At the LDA level, HfSi2N4 [Pm, no. 6] (-3% axial strain in the [010] direction) shows a cell volume per atom of 11.6 Å³ per atom. At the r2SCAN level, ordered Si2.5Ge0.5N4 [Pm, no. 6] (+3% biaxial strain parallel to (001)) shows a cell volume per atom of 11.1 Å³ per atom. At the PBEsol level, VTiCN [P4/mmm] (+2% uniaxial strain along [001]) shows an average DOS within approximately ±0.2 eV of the Fermi level of 0.544 states/eV per atom, an average vF of 4.824 10⁵ m/s and a uniaxial stress σ (positive in tension) of 11.19 GPa. According to PBE, SnGeSi2O8 [Amm2, no. 38] has a cell volume per atom of 9.6 Å³ per atom. Measurements on ZnSe (F-43m) find a hole mass of 0.6 m_e (density-of-states). According to WC, 2H-ZnSe has a directionally averaged hole effective mass (harmonic mean) of 0.242 m_0. According to PBE+D3(BJ), BiTaBr8 [P2/m, no. 10] has a Bi-site bond length averaged over the 6 nearest neighbours of 2.908 Å. When unstrained FeCoPtNi (alloy, Fm-3m) is measured, the saturation moment per atom is 1.452 μB (50 K, isothermal magnetization). At the PBEsol level, FeCoPtNi [Pm, no. 6] (uniaxially strained by -2.25% along [100], zero transverse strain) shows a magnetic moment of 1.30 μB per atom. According to SevenNet-0 (machine-learned potential), ordered PdGe0.125Si0.875 [Cm, no. 8] (remark: doubtful: it relaxed to a cell whose proportions differ from the given one's by over 8%) has a lowest zone-center optical phonon frequency (negative if imaginary) of 49.46 cm-1. According to PBE, Ta3Nb3C2N4 [Cm, no. 8] (external pressure of 2.5 GPa) has an average DOS within approximately ±0.4 eV of the Fermi level of 0.333 states/eV per atom. At the PBE level, PdSe2 [P63/mmc, no. 194] (external pressure of 3 GPa) (remark: doubtful: it includes the strain energy of another functional's geometry) shows an enthalpy relative to the 1T phase of 251.5 meV atom⁻¹. As measured, HfN (Fm-3m) has a shear modulus of 202 GPa (cubic), a Young's modulus of 530 GPa (fcc), a C11 of 679 GPa (295 K, neutron scattering) and a C12 of 119 GPa (295 K, neutron scattering). According to PBE, rock-salt HfN [Fm-3m, no. 225] has an average DOS within approximately ±0.2 eV of the Fermi level of 0.312 states/eV per atom, an average vF of 10.66 10⁵ m/s, an isotropic shear modulus μ (Hill approximation) of 154.6 GPa, an E_VRH of 389.5 GPa, an elastic constant C11 of 585.6 GPa and an elastic constant C12 of 112.7 GPa. According to r2SCAN, Mn3Fe3Pb2 [P-6m2, no. 187] (using the Mn3Fe3Sn2 cell parameters) has an average DOS within approximately ±0.2 eV of the Fermi level of 0.685 states/eV per atom, an electron spin polarization in an energy window around EF of -29.53 % and a highest spin magnetic moment among all atomic sites of 2.651 μ_B. According to r2SCAN, PbSi4Ge5 [I-4m2, no. 119] (-1% biaxial strain parallel to (001)) has an out-of-plane strain ε⊥ for the (001) orientation of 0.713 %. According to r²SCAN+rVV10, TaWS4 [P-6m2, no. 187] has an average DOS within approximately ±0.2 eV of the Fermi level of 0.371 states/eV per atom. According to r2SCAN, Ti2VMoSi8 [C222, no. 21] ([100], [001] shear strain component = +6.75%) has an average DOS within approximately ±0.4 eV of the Fermi level of 0.343 states/eV per atom. At the PBEsol level, WTiO4 [Pnc2, no. 30] (-0.8% axial strain in the [100] direction) shows a cell length a of 4.901 Å, a unit cell dimension b of 4.634 Å, a c-axis length of 5.631 Å, a D_calc of 7.678 g/cm³, a mean distance to the closest neighbouring atom of 1.942 Å and a shortest O–neighbor distance in the first coordination shell of 1.927 Å. At the PET-OMat-S+D3(BJ) (machine-learned potential) level, CuGaSSe [Cc, no. 9] (external pressure of 4 GPa) shows a cell volume per atom of 19.0 Å³ per atom. According to SevenNet-0 (machine-learned potential), TiNbSi4 [Amm2, no. 38] has an isotropic shear modulus μ (Hill approximation) of 40.92 GPa and an E_VRH of 112.2 GPa. According to PW91, YC2 [P6/mmm, no. 191] (using the YB2 cell parameters) (remark: doubtful) has an average vF of 6.648 10⁵ m/s. According to PBEsol, PbHgS2 [R-3m, no. 166] has a cell volume per atom of 22.9 Å³ per atom. At the PBEsol level, TiPtNi2Si8 [Cmmm] shows a formation energy per atom of -0.36 eV atom⁻¹. According to PBE, CdNaAgSnSe4 [C2] (at 2 GPa) has a cell length a of 10.91 Å, a unit cell dimension b of 6.894 Å, a c-axis length of 7.696 Å, a D_calc of 5.445 g/cm³, a mean distance to the closest neighbouring atom of 2.647 Å and a Cd-site bond length averaged over the 8 nearest neighbours of 3.173 Å. Experimentally, unstrained CsI (Pm-3m) has a density of 4.51 g/cm³ (298 K, unactivated). At the PBE level, B2 CsI (-3.6% biaxial strain parallel to (110)) shows a D_calc of 4.436 g/cm³, a mean distance to the closest neighbouring atom of 3.899 Å, a shortest I–neighbor distance in the first coordination shell of 3.899 Å, a longest I bond length in the first coordination shell of 4.072 Å and an out-of-plane strain ε⊥ for the (110) orientation of 2.763 %. According to PBEsol, PbSnSe2 [R-3m, no. 166] (using the PbSnS2 cell parameters) has an isotropic shear modulus μ (Hill approximation) of 37.29 GPa, an E_VRH of 97.40 GPa, an elastic constant C11 of 133.5 GPa, an elastic constant C12 of 44.08 GPa, an elastic constant C13 of 73.12 GPa and an elastic constant C33 of 105.4 GPa. According to PET-OMAD-S (machine-learned potential), Sr3ZrTi2O9 [P4/mmm, no. 123] (+1.5% biaxial strain parallel to (001)) has an E(ε) − E(0) of 6.308 meV atom⁻¹ and a mean in-plane stress σ∥ (positive = tensile) of 5.188 GPa. At the PBEsol level, an ultrathin sheet of ordered TiSe0.25S1.75 (uniaxial strain of +1.5% parallel to the shortest primitive vector, no Poisson relaxation) (remark: doubtful: the cells may differ in a second way, such as a distortion that only some of them made, so their differences needn't come from the stated change) shows a mean distance to the closest neighbouring atom of 2.381 Å, a shortest Se–neighbor distance in the first coordination shell of 2.476 Å and a longest Se bond length in the first coordination shell of 2.596 Å. At the PBE level, Hf3NbN4 [R-3m, no. 166] shows an average DOS within approximately ±0.2 eV of the Fermi level of 0.342 states/eV per atom. According to PBEsol, InAuO [P4/mmm, no. 123] has a cell volume per atom of 17.1 Å³ per atom. At the PBE+U level, Tl3CrO3 [I-43m, no. 217] shows a highest spin magnetic moment among all atomic sites of 2.890 μ_B. According to PBE, ordered HfS1.75Se0.25 [R3m, no. 160] has an elastic constant C13 of 18.90 GPa, an elastic constant C33 of 91.94 GPa, an elastic constant C44 of 26.69 GPa, a polycrystalline Poisson's ratio ν (Hill average) of 0.221, a longitudinal acoustic velocity (polycrystalline average) of 3.683 km/s and a transverse elastic wave velocity in the polycrystal of 2.203 km/s. According to PET-OMAD-S (machine-learned potential), CoV2Se4 [C2/m, no. 12] (uniaxially strained by +2% along [100], zero transverse strain) has an E(ε) − E(0) of 3.578 meV atom⁻¹ and a uniaxial stress σ (positive in tension) of 3.464 GPa. Experiment gives unstrained Al2O3 (R-3c) a band gap of 9.0 eV. According to GW (G₀W₀@PBE), theta-Al2O3 (+1.6% biaxial strain parallel to (001)) has a theoretical minimum vertical band gap of 7.208 eV.